Calculated properties

The (111) surface plane of copper (Cu) (10.3 Å thin film) was studied in PBEsol, where its mean distance to the nearest neighbour equals 2.519 Å, its distance between the film's outermost nuclei equals 8.218 Å and its shortest distance between two atoms equals 2.519 Å.

A Zn atom occupying an Al lattice site (Zn_Al) in Al2Ru4NbTi (#166) (1 in every 8 substituted) was studied in r2SCAN+D3(BJ)+SOC (remark: doubtful: it includes the strain energy of another functional's geometry), where its substitution energy equals 1.89 eV.

The (100) surface of Cd4ZnS3Se2 (Imm2) (8.2 Å film) was studied in PBEsol, where its ionization energy equals 5.90 eV.

Within PBEsol, a neutral vacant Se site (Va_Se) in a sheet of MnP2GeSe6 (30-atom supercell) (remark: doubtful) is found to have an ionization energy of 4.83 eV.

Within PBE, a (0001) film of TaSi2 (about 9 Å thick, with Mo for the outermost Ta) is found to have a mean distance to the nearest neighbour of 2.527 Å, a height between the outermost atoms of 6.682 Å and a distance from a replaced site to the nearest atom of the rest of the film of 2.450 Å.

Within PBE, a thin (10-10)-oriented layer of CuSn (~7 Å thick, outermost Sn replaced by Bi) is found to have a work function of 4.29 eV.

Within r2SCAN+D3(BJ)-ATM, the (010) surface of Ga3AlAs2P2 (Cm) (3.9 Å film) is found to have a calculated smallest direct gap of 2.328 eV.

Within PBE, B substituting for Ge (next to 1 Ge and 3 Si) in Ge3Si (P63mc) (under -1.6% of biaxial strain in the (0001) plane, 1 in 24) (remark: doubtful: it includes the strain energy of another functional's geometry) is found to have a substitution energy of 0.46 eV.

Within r2SCAN, neutral N in an interstitial position (N_i) in fluorite-type cobalt disilicide (48-atom host supercell, chemical potentials taken from the elemental phases) is found to have a formation energy of 2.07 eV.

a (001)-oriented NaCl-type tin selenide surface (9.0 Å thin film) was studied in r2SCAN, where its electron affinity equals 3.74 eV. Experimentally, SnSe (orthorhombic (GeS-type, Pnma)) has an electron affinity of 4.03 eV ((100) face, photoemission plus optical absorption).

Within LDA, ordered Ta0.5Nb0.5C (#123) is found to have a volume of 10.8 Å³/atom.

Within PBE, a neutral Sn interstitial (Sn_i) in ordered Sn0.75Ge0.25 (#115) (32-atom supercell at -1.6% (001) epitaxial strain) is found to have a density of states within about 0.4 eV of the Fermi level of 0.240 states/eV per atom.

Within r2SCAN, ordered Zr1.5Ti0.5N (#38) is found to have a formation energy of -1.37 eV/atom.

Within r2SCAN, a thin (0001)-oriented layer of silicon nitride (Si3N4) (~7 Å thick, outermost N replaced by Sb) is found to have an electron affinity of 3.66 eV.

SnHfSe4 (#12) was studied in PBE+D3(BJ), where its density of states within about 0.2 eV of the Fermi level equals 0.236 states/eV per atom.

a (010)-oriented PtIrGe2 surface (#31) (11.0 Å thin film) was studied in r2SCAN, where its work function equals 4.93 eV.